DFT results

formula & symmetry & system & method & remark & result & measured \\
\hline
NaN3 & R-3m & (10-10) surface, 5.3 Å film & HSE12s & - & computed E$_g$ (direct) 2.979 eV & - \\
Mg$_2$C$_3$ & C2/m, monoclinic & (100)-oriented surface, 4.7 Å slab & r2SCAN+D3(BJ) & - & computed E$_g$ (direct) 2.099 eV & - \\
LaTlSSe & R3m, rhombohedral & (11$\bar{2}$0)-oriented surface, 8.6 Å slab & hybrid DFT (HSE06) & - & computed E$_g$ (direct) 2.818 eV & - \\
Sb4S3Te3 & P2/m & sheet, 2 layers & HSE06+D3(BJ) & doubtful: the cells may differ in a second way, such as a distortion that only some of them made, so their differences needn't come from the stated change & computed E$_g$ (direct) 0.596 eV & - \\
RbBr$_2$Cl & Cm, monoclinic & (010)-oriented surface, 5.1 Å slab & mTASK & - & computed E$_g$ (direct) 3.485 eV & - \\
Pb$_4$SnSSe$_4$ & C2/m, monoclinic & (010)-oriented surface, 8.5 Å slab & HISS & - & computed E$_g$ (direct) 1.673 eV & - \\
Ga$_6$Te$_4$SeS & Cm, monoclinic & - & HSE12 & - & computed E$_g$ (direct) 1.915 eV; hole conductivity effective mass (directional harmonic mean) 0.463 mₑ & - \\
KLiCu$_2$Br$_4$ & I222, orthorhombic & (001)-oriented surface, 4.2 Å slab & HSE12s & - & computed E$_g$ (direct) 4.398 eV & - \\
ZnSiSb2 & I-42d & (110) surface, 8.5 Å film & optB88-vdW & - & computed E$_g$ (direct) 0.511 eV & - \\
SrPS$_4$ & P$\bar{1}$, triclinic & - & TASK & - & computed E$_g$ (direct) 3.258 eV & - \\
LiRhS$_2$ & P$\bar{3}$m1, trigonal & (10$\bar{1}$0)-oriented surface, 12.4 Å slab & SCAN & - & computed E$_g$ (direct) 0.604 eV & - \\
CdZn3S2Te2 & P3m1 & (11-20) surface, 8.3 Å film & hybrid DFT (HSE06) & - & computed E$_g$ (direct) 2.571 eV & - \\
PtGeS & Pca21 & (100) surface, 5.9 Å film & hybrid DFT (HSE06) & - & computed E$_g$ (direct) 2.119 eV & - \\
Ba$_2$PdPH & P2$_1$/m, monoclinic & (010)-oriented surface, 4.4 Å slab & DFT (LDA) & - & computed E$_g$ (direct) 1.413 eV & - \\
CsSnSe3 & P-1 & - & DFT (PBEsol) & - & computed E$_g$ (direct) 1.262 eV & - \\
TiSn$_2$S$_6$ & P$\bar{3}$1m, trigonal & - & v2-sregTM & - & computed E$_g$ (direct) 0.509 eV & - \\
Cs$_2$Ga$_3$ & I4/mmm, tetragonal & - & hybrid DFT (HSE06) & - & computed E$_g$ (direct) 0.578 eV & - \\
Sn$_2$GeSi & P2$_1$/m, monoclinic & (010)-oriented surface, 4.3 Å layer with hydrogen surface passivation & hybrid DFT (HSE06) & - & computed E$_g$ (direct) 2.629 eV; γ (relative to bulk and molecular H$_2$) 0.303 J m-2 & - \\
HfNH & F$\bar{4}$3m, cubic & (110)-oriented surface, 10.4 Å slab & hybrid DFT (HSE06) & - & computed E$_g$ (direct) 2.823 eV & - \\
MgCdTe$_2$ & Pmc2$_1$, orthorhombic & (110)-oriented surface, 4.0 Å slab & DFT (r2SCAN) & - & computed E$_g$ (direct) 2.757 eV & - \\
CdHg2Zn2Se5 & I-4m2 & - & hybrid DFT (HSE06) & - & computed E$_g$ (direct) 0.919 eV & - \\
InGa2AlSe6 & C2/c & - & DFT (PBEsol) & - & computed E$_g$ (direct) 0.341 eV & - \\
Cd5SeTe4 & I-4m2 & - & HSE03 & - & computed E$_g$ (direct) 1.200 eV & Cd5SeTe4 (alloy, F-43m): band gap = 1.43 eV (photoluminescence) \\
Ba$_5$Se$_4$Te & Immm, orthorhombic & - & DFT (r2SCAN) & - & computed E$_g$ (direct) 2.264 eV & - \\